MACE-MPA-0 (machine-learned potential) gives monoclinic TaW2N3 (Cm) an E_form of -0.53 eV atom⁻¹.

r2SCAN predicts that trigonal HfTiNbN3 (P-3m1) (+3% uniaxial strain along [0001], other dimensions held) has an average DOS within approximately ±0.4 eV of the Fermi level of 0.402 states/eV per atom, a strain energy per atom of 12.54 meV atom⁻¹ and a σ (uniaxial, tension positive) of 12.68 GPa.

PET-MAD-S 1.6 (machine-learned potential) predicts that trigonal lithium thioindate (LiInS2) (P3m1) has a mean atomic volume of 22.9 A^3/atom. Experimentally, LiInS2 (Pna21) has a volume of 22.43 Å³/atom (diffraction).

SevenNet-0 (machine-learned potential) gives monoclinic Ag5CuSn2 (Pm) (+1.5% uniaxial strain along [100]) a strain energy per atom of 0.397 meV atom⁻¹ and a σ (uniaxial, tension positive) of 0.441 GPa.

GFN1-xTB (tight binding) predicts that tetragonal ordered Ge0.2Si0.8C (I-4) (-2% uniaxial strain along [110]) has a mean atomic volume of 11.3 A^3/atom.

PBE gives monoclinic SnGeSi2O8 (C2) (-2% biaxial strain in the (010) plane) a mean atomic volume of 15.7 A^3/atom.

PBE gives La2Fe2Cd (Pbam) an E_form of 0.00 eV atom⁻¹.

r2SCAN gives rhombohedral Sr2HgB2O6 (R-3m) (-3% biaxial strain in the (0001) plane) a mean atomic volume of 12.7 A^3/atom.

rigid-ion Morse (force field) predicts that tetragonal BaCaTiO4 (I4mm) (-0.8% biaxial strain in the (100) plane) has a strain energy per atom of 1.033 meV atom⁻¹ and a ⟨σ∥⟩ (tension positive) of -1.504 GPa.

MACE-MPA-0+D3(BJ) (machine-learned potential) gives orthorhombic AlB5N6 (Amm2) a mean atomic volume of 9.4 A^3/atom.

r2SCAN gives AuCuZn2 (Fm-3m) (on the lattice of AuAgZn2) an average DOS within approximately ±0.2 eV of the Fermi level of 0.244 states/eV per atom, a Fermi velocity averaged over the Fermi surface of 14.00 10⁵ m/s, an elastic modulus C11 of 79.25 GPa, an elastic modulus C12 of 81.70 GPa and an elastic modulus C44 of 42.56 GPa.

r2SCAN predicts that tetragonal FeCrVO6 (P42nm) has a computed band gap on the k-point mesh, which may exceed the true gap (0 if below 0.1 eV) of 0.00 eV.

r2SCAN gives orthorhombic PtGe2Te3 (Immm) a mean atomic volume of 24.1 A^3/atom.

PBEsol gives trigonal GaSi2 (P-3m1) (on the lattice of GaAl2) an average nearest-neighbour interatomic distance of 2.687 Å and a ⟨d⟩ from the Si site to its 12 NNs of 2.827 Å.

PBEsol predicts that orthorhombic Hf2ZrNbO8 (Pmm2) has a mean atomic volume of 10.8 A^3/atom.

r2SCAN gives tetragonal SnCuPF (P4/mmm) an E_form of -0.73 eV atom⁻¹.

PBEsol+D3(BJ) predicts that orthorhombic BC2N (P2221) (at 6 GPa) has a computed E_gap of 1.99 eV. Measurements on BC2N (phase not stated) at ambient pressure find a band gap of 2.1 eV (indirect, high-resolution EELS).

PET-OMat-S (machine-learned potential) gives cubic VIrSi (F-43m) an E_form of -0.60 eV atom⁻¹.

PBEsol gives Fe4Co3Ni (Pmm2) (+1% biaxial strain in the (010) plane) a net magnetic moment μ of 1.91 μ_B/atom.

PBE+D3(BJ) predicts that monoclinic ordered GaSe0.875S0.125 (Cm) (+0.75% shear strain between [100] and [010]) has a strain energy per atom of 0.142 meV atom⁻¹ and a σ_shear of 0.263 GPa.

PET-OMat-S (machine-learned potential) predicts that orthorhombic TiMo (Cmmm) has a mean atomic volume of 15.9 A^3/atom.

PBE predicts that rhombohedral In6CrO12 (R-3) has a computed lowest direct band-gap energy E_dir of 0.992 eV.

PBEsol predicts that Cr3ReSi4 (R3) has an average DOS within approximately ±0.2 eV of the Fermi level of 0.966 states/eV per atom and a spin polarisation near the Fermi level of 3.15 %.

HSE06@PBE gives monoclinic aluminum tantalate (AlTaO4) (C2/m) a computed lowest direct band-gap energy E_dir of 6.233 eV.

Stillinger-Weber (force field) predicts that orthorhombic CdHg2S3 (C222) has a GH of 29.46 GPa and a VRH Young's modulus of 76.92 GPa.

MACE-MPA-0 (machine-learned potential) gives Pd (Fm-3m) a bulk modulus K of 141 GPa. In the lab, it shows a bulk modulus of 182 GPa (293 K).

r2SCAN predicts that monoclinic ZrTiNb4N6 (C2) (at 6 GPa) has a first-shell Ti bond distance (max.) of 2.144 Å and a relative volume change of -1.929 %.

HSE06@PBE predicts that monoclinic CdZnP2S6 (C2) (+2% biaxial strain in the (001) plane, other dimensions held) has a computed E_gap of 2.80 eV.

HSE06 gives wurtzite cadmium telluride (P63mc) (started as Cmc21) a computed E_gap of 1.40 eV. Experimentally, CdTe (P63mc) has a band gap of 1.47 eV (film, UV-Vis absorption).

HSE06 predicts that Ti2N2O (Cmc21) has a computed E_gap of 3.26 eV.

PBE gives Pb2TiRuO6 (P4/mmm) a net magnetic moment μ of 0.08 μ_B/atom.

PBEsol gives β-NbNO (-1.5% biaxial strain in the (001) plane) a first-shell Nb bond distance (max.) of 2.170 Å and an out-of-plane strain normal to (001) of 1.217 %.